First-principles data

According to GFN1-xTB (tight binding), Ti3NbN4 (space group P4/mmm) has a C44 of 104.9 GPa, a Hill-averaged Poisson ratio of 0.297, a longitudinal wave velocity of the polycrystalline aggregate of 7.551 km/s, a v_t (polycrystal) of 4.058 km/s and a θ_D^el of 659.7 K.
At the LDA level, beta-cristobalite SiO2 (space group I-42d) shows a hole effective mass m_h* harmonically averaged over directions of 3.389 m0.
At the PBEsol+D3(BJ) level, Li3As (space group P6_3/mmc) (+3% uniaxial strain along [0001], other dimensions held) shows a calculated E_gap of 0.4 eV.
According to PBEsol, InBN2 (space group P-4m2) (-1% biaxial strain in the (110) plane) has a calculated lowest direct bandgap of 0.801 eV.
According to PET-OMAD-S (machine-learned potential), hexagonal close-packed Ru (at 3 GPa) has a cell volume per atom of 13 A^3/atom. In experiments on Ru (P63/mmc) at ambient pressure, the volume is 13.57 Å³/atom (diffraction).
At the GFN1-xTB (tight binding) level, ordered Ga0.75Al0.25P (space group R3m) shows a cell volume per atom of 22 A^3/atom.
According to r2SCAN, Ru2CuAl (space group Fm-3m) has a DOS within ~0.2 eV of E_F of 1.171 states/eV per atom, an average band velocity magnitude at E_F of 3.701 10⁵ m/s, a ħω_p (directional average) of 6.709 eV and a bulk resistivity × MFP, directional mean of 5.273 10⁻¹⁶ Ω m².
At the PBEsol level, B1 ScN (-1% uniaxial strain along [001]) shows a cell volume per atom of 11 A^3/atom. Measurements on unstrained ScN (Fm-3m) find a volume of 10.94 Å³/atom (diffraction).
According to r2SCAN, B2 RuSc (space group Pm-3m) has a λ_e-ph of 0.367 and an electronic MFP λ_e (T = 300 K) of 11.08 nm.
At the r2SCAN level, MgSnO2 (space group R3m) shows a mass density of 4.725 g/cm³, an avg. NN distance r_NN of 2.052 Å, a cell parameter a of 3.300 Å and a mean distance d_avg of the 4 nearest atoms from the Sn site of 2.391 Å.
At the PBEsol level, AlKSi (space group F-43m) shows a mass density of 2.114 g/cm³, an avg. NN distance r_NN of 2.885 Å, a cell parameter a of 6.664 Å and a mean distance d_avg of the 4 nearest atoms from the K site of 2.885 Å.
According to PBEsol, CuKTe (space group P4/nmm) (remark: doubtful) has a hole effective mass m_h* harmonically averaged over directions of 0.315 m0.
According to PBEsol, MoHfC (space group P3m1) has an in-plane ρλ product of 17.27 10⁻¹⁶ Ω m² and a ρ_0λ along c of 21.12 10⁻¹⁶ Ω m².
According to PBEsol, SnMg2SSe2 (space group I4mm) has a formation energy of -1.0 eV/atom.
At the PBEsol level, CsCl-type RuTi (-0.5% biaxial strain in the (001) plane) shows a ρ_ab (phonon-limited, 300 K) of 5.025 μΩ·cm, a phonon-limited resistivity along the c axis at room temperature of 5.053 μΩ·cm, a λ_e-ph of 0.140 and an electronic MFP λ_e (T = 300 K) of 34.39 nm.
At the GFN1-xTB (tight binding) level, SnSi3 (space group P-4m2) (+1.5% biaxial strain in the (001) plane) shows a cell volume per atom of 24 A^3/atom.
According to PBE, rock-salt CsH (space group Fm-3m) has an incompressibility of 9 GPa. Experiment gives it a bulk modulus of 8 GPa (powder, high-pressure X-ray diffraction).
At the PBEsol level, In (space group Cmce) shows a lowest q = 0 optical phonon frequency ν_opt (minus sign if imaginary) of 48.42 cm^-1, a λ_e-ph of 0.408 and an electronic MFP λ_e (T = 300 K) of 12.85 nm. Measurements on In (I4/mmm) find an electron–phonon coupling constant of 0.805 (tunnelling).
At the PBEsol level, Cd4SeTe3 (space group P-4m2) shows a mass density of 5.795 g/cm³, an avg. NN distance r_NN of 2.753 Å, a cell parameter a of 4.530 Å and a mean distance d_avg of the 4 nearest atoms from the Cd site of 2.769 Å.
At the HSE06@PBE level, fluorite CdF2 (-0.8% biaxial strain in the (001) plane) shows a calculated lowest direct bandgap of 5.612 eV. Experiment gives unstrained CdF2 (Fm-3m) a smallest direct gap of 8.7 eV.
At the MS2 level, ordered Ga0.5Al0.5Sb (space group C222) shows a DOS within ~0.2 eV of E_F of 0.347 states/eV per atom and an average band velocity magnitude at E_F of 10.68 10⁵ m/s.
At the PBE level, SiTaC2 (space group R-3m) shows a formation energy of 0.1 eV/atom.
According to mBJ, rutile SnO2 (+2.25% biaxial strain in the (001) plane, other dimensions held) has a hole effective mass m_h* harmonically averaged over directions of 1.734 m0.
According to r2SCAN, NbWCN (space group P3m1) (remark: doubtful) has a ρ_ab (phonon-limited, 300 K) of 23.00 μΩ·cm, a phonon-limited resistivity along the c axis at room temperature of 32.16 μΩ·cm, a λ_e-ph of 0.097 and an electronic MFP λ_e (T = 300 K) of 26.08 nm.
At the PET-OMat-S (machine-learned potential) level, AlB2-type ScB2 (space group P6/mmm) (+2.25% shear strain between [11-20] and [1-100]) shows an E_strain of 3.654 meV/atom and a shear stress σ_s of 5.135 GPa.
According to PBEsol, 4H hexagonal Ag has a ρ(300 K) of 2 μΩ·cm. Measurements on Ag (Fm-3m) find a resistivity of 1.6 μΩ cm (bulk).
According to r2SCAN, C15 Ir2La (remark: doubtful) has a DOS within ~0.2 eV of E_F of 0.463 states/eV per atom.
At the PBEsol level, bcc K shows an incompressibility of 4 GPa. In the lab, it shows a bulk modulus of 3.2 GPa (isothermal).
At the PBEsol level, PbCl2-type BaBr2 shows a mass density of 4.995 g/cm³, an avg. NN distance r_NN of 3.243 Å, a cell parameter a of 8.166 Å, a b-axis lattice constant of 4.910 Å, a length of lattice vector c of 9.853 Å and an average distance from the Br site to the atoms in its nearest-neighbour shell of 3.562 Å. In the lab, it shows a density of 4.79 g/cm³ and a = 8.276, b = 4.956, c = 9.919 Å (diffraction, on the paper's own axes).
At the PBEsol level, HfZrC2 (space group I41/amd) shows a cell parameter a of 4.637 Å, a length of lattice vector c of 9.277 Å, a mass density of 9.779 g/cm³ and an avg. NN distance r_NN of 2.310 Å.
According to PBE, Nb2TaC3 (space group P-3m1) has a DOS within ~0.2 eV of E_F of 0.333 states/eV per atom.
At the PBE+D3(BJ) level, InAg3 (space group Pmm2) (remark: doubtful) shows an average band velocity magnitude at E_F of 10.17 10⁵ m/s.